Task: estimate the DFT (PBE) result for Pb₂BiTaO₆ in P4/mmm, #123.
Answer: mean atomic volume 16 Å³ per atom

Q: What does MACE-MPA-0 (machine-learned potential) give for TaSn in P6₃mc, #186?
A: The mean atomic volume is 24 Å³ per atom.

Q: What does DFT (PBEsol) give for Ni₂AuInSb in P3m1, #156?
A: The mean atomic volume is 17 Å³ per atom.

Task: estimate the DFT-LDA result for AlSiGeTaO₈ in I-4m2, #119.
Answer: mean atomic volume 10 Å³ per atom

Q: What does DFT-LDA give for Sn₃MgO₄ in R3m, #160?
A: The mean atomic volume is 16 Å³ per atom.

Task: estimate the PBE+D3(BJ) result for BiSb3S6 in R3m.
Answer: mean atomic volume 24 Å³ per atom

Task: estimate the PET-OMAD-S (machine-learned potential) result for TaNbO₅ in Pm, #6 (biaxial ε∥ = -1.6%, (001) plane).
Answer: mean atomic volume 13 Å³ per atom

Task: estimate the r2SCAN meta-GGA result for Te (tellurium) in C2/m, #12.
Answer: mean atomic volume 33 Å³ per atom
In the lab, Te (P3221) shows a volume of 33.77 Å³/atom (diffraction).